Crystal & Symmetry & Case & expt. & Functional & Remark & Result \\
\hline
Cu2P & Fm-3m & - & - & HSE & - & mean density of states in a window of roughly ±0.4 eV centred on E$_{F}$ 0.331 states/eV per atom \\
hexagonal TaN & P6$_{3}$/mmc & - & - & HSE & - & mean density of states in a window of roughly ±0.4 eV centred on E$_{F}$ 0.205 states/eV per atom \\
monoclinic Hf$_{2}$Zr$_{2}$S$_{5}$Te$_{3}$ & Pm & - & - & DFT-LDA & - & mean density of states in a window of roughly ±0.4 eV centred on E$_{F}$ 0.208 states/eV per atom \\
tetragonal IrRhPt$_{10}$ & I4/mmm & under biaxial strain of +1.5% in the (001) plane & - & GGA-PBEsol & - & mean density of states in a window of roughly ±0.4 eV centred on E$_{F}$ 1.476 states/eV per atom; strain energy 6.577 meV per atom; average in-plane stress (tensile positive) 4.412 GPa \\
trigonal MnBiSbO$_{6}$ & P312 & - & - & DFT-LDA & - & mean density of states in a window of roughly ±0.4 eV centred on E$_{F}$ 0.235 states/eV per atom; spin polarization near the Fermi level 43.33 %; maximum spin magnetic moment on a single atom 2.761 μB \\
tetragonal Cr$_{2}$NiPt$_{5}$ & I4/mmm & - & - & rev-vdW-DF2 & - & mean density of states in a window of roughly ±0.4 eV centred on E$_{F}$ 1.190 states/eV per atom; spin polarization near the Fermi level 59.26 %; maximum spin magnetic moment on a single atom 2.691 μB \\
tetragonal Co$_{2}$B & I4/mcm & - & ordered moment = 0.8 μB (tetragonal CuAl2-type, for Co) & HSE & - & mean density of states in a window of roughly ±0.4 eV centred on E$_{F}$ 0.231 states/eV per atom; spin polarization near the Fermi level -27.10 %; highest Gamma-point phonon wavenumber of the calculated cell 684.5 cm⁻¹; maximum spin magnetic moment on a single atom 1.659 μB \\
monoclinic Y$_{2}$ScPt$_{6}$Pd$_{3}$ & C2/m & under biaxial strain of +1.5% in the (010) plane & - & r²SCAN & - & mean density of states in a window of roughly ±0.4 eV centred on E$_{F}$ 0.651 states/eV per atom; strain energy 7.033 meV per atom; average in-plane stress (tensile positive) 4.380 GPa \\
KRb3F8 & Immm & - & - & r²SCAN & doubtful: the average over energy may be far from the value at the Fermi level itself, and can even change the other way & mean density of states in a window of roughly ±0.4 eV centred on E$_{F}$ 0.874 states/eV per atom \\
orthorhombic BaSr$_{2}$FeO$_{5}$ & Immm & - & - & WC & - & mean density of states in a window of roughly ±0.4 eV centred on E$_{F}$ 0.338 states/eV per atom; spin polarization near the Fermi level -77.83 % \\
tetragonal Ca$_{10}$MgCd & I4/mmm & - & - & HSEsol & - & mean density of states in a window of roughly ±0.4 eV centred on E$_{F}$ 0.769 states/eV per atom; highest Gamma-point phonon wavenumber of the calculated cell 204.8 cm⁻¹ \\
TaWNb2S8 & P3m1 & - & - & rVV10 & - & mean density of states in a window of roughly ±0.4 eV centred on E$_{F}$ 0.540 states/eV per atom; VRH shear modulus G 25.25 GPa; E$_{VRH}$ 65.67 GPa; single-crystal elastic constant C11 180.9 GPa; single-crystal elastic constant C12 62.05 GPa; single-crystal elastic constant C13 11.31 GPa \\
orthorhombic Hf$_{2}$TiV$_{6}$Mn$_{3}$ & Immm & - & - & r²SCAN & - & mean density of states in a window of roughly ±0.4 eV centred on E$_{F}$ 0.977 states/eV per atom; highest Gamma-point phonon wavenumber of the calculated cell 301.1 cm⁻¹; formation energy referenced to the Immm phases of TiV$_{2}$Mn and HfV$_{2}$Mn 4.127 meV per atom \\
monoclinic Mg$_{2}$ScWO$_{6}$ & C2/m & - & - & r²SCAN & - & mean density of states in a window of roughly ±0.4 eV centred on E$_{F}$ 0.399 states/eV per atom; highest Gamma-point phonon wavenumber of the calculated cell 779.6 cm⁻¹ \\
monoclinic Au$_{2}$P$_{2}$Se$_{3}$S & Cm & - & - & optB88-vdW & - & mean density of states in a window of roughly ±0.4 eV centred on E$_{F}$ 0.224 states/eV per atom \\
Pt10SiGe & P-1 & - & - & HSE12s & doubtful: the cells may differ in a second way, such as a distortion that only some of them made, so their differences needn't come from the stated change & mean density of states in a window of roughly ±0.4 eV centred on E$_{F}$ 0.571 states/eV per atom \\
NiCuZnAl & Cmm2 & - & - & HSE & - & mean density of states in a window of roughly ±0.4 eV centred on E$_{F}$ 0.263 states/eV per atom \\
orthorhombic GeSi$_{9}$C$_{2}$ & Pmm2 & +2.4% axial strain in the [100] direction & - & DFT-LDA & - & mean density of states in a window of roughly ±0.4 eV centred on E$_{F}$ 0.062 states/eV per atom \\
cubic La$_{3}$AlC & Pm$\bar{3}$m & - & - & SCAN & - & mean density of states in a window of roughly ±0.4 eV centred on E$_{F}$ 0.692 states/eV per atom \\
NbWMo2Se8 & Pmm2 & - & - & DFT-LDA & - & mean density of states in a window of roughly ±0.4 eV centred on E$_{F}$ 0.343 states/eV per atom \\
monoclinic Sr$_{2}$IrZn & Cm & - & - & DFT-LDA & - & mean density of states in a window of roughly ±0.4 eV centred on E$_{F}$ 0.541 states/eV per atom \\
orthorhombic Pd$_{2}$Cd$_{5}$Au & Cmmm & - & - & GGA-PBEsol & - & mean density of states in a window of roughly ±0.4 eV centred on E$_{F}$ 0.331 states/eV per atom; highest Gamma-point phonon wavenumber of the calculated cell 176.5 cm⁻¹ \\
Nb10AgAu & C2/m & - & - & DFT-LDA & - & mean density of states in a window of roughly ±0.4 eV centred on E$_{F}$ 0.967 states/eV per atom \\
InGaAl2B2Sb6 & Cm & - & - & BLYP & - & mean density of states in a window of roughly ±0.4 eV centred on E$_{F}$ 0.075 states/eV per atom \\
triclinic IrGeSe$_{4}$ & P$\bar{1}$ & - & - & rVV10 & - & mean density of states in a window of roughly ±0.4 eV centred on E$_{F}$ 0.635 states/eV per atom; highest Gamma-point phonon wavenumber of the calculated cell 208.4 cm⁻¹ \\
monoclinic MnCr$_{3}$Al$_{2}$B$_{4}$ & Cm & - & - & DFT-LDA & - & mean density of states in a window of roughly ±0.4 eV centred on E$_{F}$ 0.428 states/eV per atom \\
triclinic SrGaB$_{2}$S$_{3}$O$_{3}$ & P1 & - & - & HSE & - & mean density of states in a window of roughly ±0.4 eV centred on E$_{F}$ 0.122 states/eV per atom \\
tetragonal TaCr$_{2}$ & I4$_{1}$/amd & - & - & r2SCAN+rVV10 & - & mean density of states in a window of roughly ±0.4 eV centred on E$_{F}$ 0.961 states/eV per atom \\
monoclinic LiSn & P2/m & - & - & r²SCAN & - & mean density of states in a window of roughly ±0.4 eV centred on E$_{F}$ 0.269 states/eV per atom \\
orthorhombic CrCo$_{2}$ & Fmmm & - & - & GGA-PBEsol & doubtful: it relaxed to a cell whose proportions differ from the given one's by over 8% & mean density of states in a window of roughly ±0.4 eV centred on E$_{F}$ 1.480 states/eV per atom; VRH shear modulus G 137.1 GPa; E$_{VRH}$ 354.7 GPa; highest Gamma-point phonon wavenumber of the calculated cell 310.9 cm⁻¹; Hill-averaged Poisson ratio 0.294; polycrystalline longitudinal elastic wave velocity v$_{l}$ 7.162 km/s \\
orthorhombic Sc$_{2}$ZrN$_{2}$ & Immm & - & - & DFT-LDA & - & mean density of states in a window of roughly ±0.4 eV centred on E$_{F}$ 0.495 states/eV per atom \\
tetragonal Ba$_{5}$Ca & P4/mmm & - & - & revTPSS & - & mean density of states in a window of roughly ±0.4 eV centred on E$_{F}$ 1.555 states/eV per atom \\